Calculated properties

## Mg3Zn5O8 in Pm
DFT (r2SCAN) results
atomic volume: 11.8 Å3/atom

## cubic barium titanate in Pm-3m, cubic
DFT (r2SCAN) results
atomic volume: 12.9 Å3/atom
measured: volume 13.14 Å³/atom (298 K, diffraction)

## NaGaSi2O6 clinopyroxene, +0.75% uniaxial strain parallel to [010]
DFT (PBE) results
atomic volume: 11.0 Å3/atom
measured: unstrained NaGaSi2O6 (C2/c): volume 10.44 Å³/atom (296 K, diffraction)

## TiGeSi2O8 in Immm, orthorhombic
DFT (r2SCAN) results
atomic volume: 8.8 Å3/atom

## europium digermanide in P6/mmm, hexagonal, (0001)-plane biaxial strain: +3%
PET-OMat-S (machine-learned potential) results
atomic volume: 25.4 Å3/atom

## antifluorite rubidium sulfide
MACE-MPA-0 (machine-learned potential) results
atomic volume: 39.9 Å3/atom
measured: volume 37.31 Å³/atom (diffraction)

## HfMoNi in Imma, orthorhombic, (001)-plane biaxial strain: -0.5%
SevenNet-0 (machine-learned potential) results
atomic volume: 16.0 Å3/atom

## AuAg2Sb in P-6m2, hexagonal
DFT (PBEsol) results
atomic volume: 19.2 Å3/atom

## Sb4Te3Se3 in Cm
DFT-LDA results
atomic volume: 28.3 Å3/atom

## ScNbPTe2 in R3m, rhombohedral
PBE+D3(BJ) results
atomic volume: 22.3 Å3/atom

## TaN in P-62m
DFT (PBEsol) results
atomic volume: 11.2 Å3/atom
measured: volume 11.34 Å³/atom (diffraction)

## rutile-type chromium dioxide, (110)-plane biaxial strain: -0.8%
DFT (PBEsol) results
atomic volume: 9.2 Å3/atom
measured: unstrained CrO2 (P42/mnm): volume 9.50 Å³/atom (diffraction)